DFT (PBEsol) run on ordered YTa0.5Nb0.5O4 (space group P2, no. 3), using the In2TaNbO8 cell parameters finished: optical absorption threshold at 10 per micron = 4.238 eV, reflectance (589 nm) = 16.39 %, n(589 nm) = 2.360, imaginary refractive index (589 nm) = 0.000, n(193 nm) = 2.354, imaginary refractive index (193 nm) = 1.125
SOGGA11-X run on NiGeO2 (space group P1, no. 1), pressure: 2 GPa (remark: doubtful) finished: calculated energy gap = 2.53 eV
r²SCAN+SOC run on ThSi2-type YSi2 finished: atomic volume = 19.2 Å3/atom; vs observed: YSi2 (P6/mmm): volume 17.71 Å³/atom (diffraction)
SevenNet-l3i5 (machine-learned potential) run on CrFe5Al4 (space group P4/mmm, no. 123) finished: formation enthalpy = -0.33 eV/atom
PET-OMat-S (machine-learned potential) run on Mo2Ru3Co3 (space group Amm2, no. 38) (remark: without LO-TO splitting) finished: highest phonon wavenumber at q = 0 (without LO–TO splitting) = 267 cm⁻¹
DFT (r2SCAN) run on L12 PtNi3 (space group Pm-3m, no. 221), +2.4% [110]/[001] shear strain finished: mean nearest-neighbour (NN) spacing = 2.541 Å, smallest first-neighbour distance of platinum = 2.541 Å, d_max from Pt to its first coordination shell = 2.584 Å
DFT (r2SCAN) run on In2Ga5PSb6 (space group R3m, no. 160), under uniaxial strain of +3.6% in the [0001] direction, other dimensions fixed finished: E_strain = 12.12 meV atom⁻¹, axial stress under uniaxial loading (tensile positive) = 3.645 GPa
DFT (PBEsol) run on Cu4InSn2Sb (space group Pmm2, no. 25) (remark: without LO-TO splitting) finished: highest phonon wavenumber at q = 0 (without LO–TO splitting) = 201 cm⁻¹
MACE-MPA-0 (machine-learned potential) run on BaGe2 (space group P6/mmm, no. 191) finished: atomic volume = 29.5 Å3/atom; vs observed: BaGe2 (I41/amd): volume 27.93 Å³/atom (diffraction)
DFT (r2SCAN) run on KNiRhCl6 (space group P-31c, no. 163) finished: total magnetic moment per atom = 0.22 μ_B/atom
r²SCAN+D3(BJ) run on Sb4S2TeSeCl4 (space group Cm, no. 8) (remark: doubtful) finished: hole effective mass mh* harmonically averaged over directions = 1.657 mₑ
HISS run on KLiMnCl6 (space group P312, no. 149) (remark: doubtful) finished: CBM effective mass = 5.61 mₑ
DFT (LDA) run on 1T-VSe2 (space group P-3m1, no. 164) finished: total magnetic moment per atom = 0.15 μ_B/atom
SevenNet-0 (machine-learned potential) run on Mo3PtNi2 (space group Cmmm) (remark: doubtful: it relaxed to a cell whose proportions differ from the given one's by over 8%) finished: wavenumber of the lowest-lying optical phonon at the Brillouin zone centre (negative if imaginary) = 82.17 cm⁻¹
DFT (PBEsol) run on orthorhombic Sr2Si (space group Pnma) (remark: doubtful: the gap is so narrow that the bands may be inverted) finished: CBM effective mass = 0.14 mₑ
HSEsol run on beta-PbO (space group Pbcm, no. 57) finished: calculated energy gap = 2.97 eV; vs observed: band gap 2.7 eV (at an unstated temperature)
PBEsol+D3(BJ) run on CsAgBr2I (space group I4/mmm, no. 139) (remark: doubtful) finished: formation enthalpy = -1.15 eV/atom
WC run on AgPS (space group Pnma), +4.5% shear strain between [010] and [100] finished: E_strain = -0.129 meV atom⁻¹, τ_shear = 0.038 GPa
DFT (PBEsol) run on Au4GeSb3 (space group Pm-3m, no. 221) finished: density of states N(E) averaged over approximately EF ± 0.2 eV = 0.457 states/eV per atom
hybrid DFT (HSE06) run on CdWN2 (space group P63/mmc), on the lattice of ZnWN2 finished: calculated energy gap = 1.07 eV
DFT (r2SCAN) run on B19 TiPd (space group Pmma, no. 51), +1% uniaxial deformation along [001] finished: d_max from Ti to its first coordination shell = 3.030 Å, average transverse strain = -0.301 %
hybrid DFT (HSE06) run on InSbS2 (space group R3m, no. 160), +0.75% (0001) biaxial strain finished: calculated energy gap = 0.83 eV
DFT (r2SCAN) run on TiCuAl (space group Imma) finished: formation enthalpy = -0.40 eV/atom
MACE-MPA-0 (machine-learned potential) run on CrCo5 (space group P4/mmm, no. 123) finished: atomic volume = 10.8 Å3/atom
DFT (PBEsol) run on BiInF6 (space group P3, no. 143) (remark: doubtful: it relaxed to a cell whose proportions differ from the given one's by over 8%) finished: hole effective mass mh* harmonically averaged over directions = 4.546 mₑ, energy relative to the R-3 ordering = 2.217 meV atom⁻¹
DFT (PBEsol) run on LiAg2InCl6 (space group R3, no. 146) finished: formation enthalpy = -1.01 eV/atom
B1WC run on ordered Cs0.75Na0.25Te (space group Immm, no. 71), under uniaxial strain of +1.6% in the [001] direction, other dimensions fixed finished: calculated minimum direct band gap = 1.675 eV
PET-OMat-S (machine-learned potential) run on MnFeAu4Pd3 (space group P-1), P-1 order with 100% unlike pairs finished: shear sound speed (polycrystalline) = 1.685 km/s, θD from the mean sound velocity = 224.1 K
SCAN run on NbS (space group P-6m2, no. 187) finished: calculated energy gap = 0.00 eV
DFT (PBEsol) run on CuBiS2 (space group R-3m, no. 166) finished: formation enthalpy = -0.22 eV/atom; vs observed: CuBiS2 (Pnma): formation enthalpy -138.2 kJ/mol (298 K, EMF)
DFT (r2SCAN) run on ordered Ta0.25Nb0.75W0.5Mo1.5 (space group Immm, no. 71), pressure: 9 GPa finished: lattice parameter along the a axis = 4.495 Å, cell length b = 8.901 Å, c-axis lattice parameter = 9.504 Å, ρ_calc = 12.25 g cm⁻³, mean nearest-neighbour (NN) spacing = 2.719 Å, smallest first-neighbour distance of niobium = 2.716 Å
DFT (PBEsol) run on AgCu2Ru5 (space group Cm, no. 8) finished: atomic volume = 13.3 Å3/atom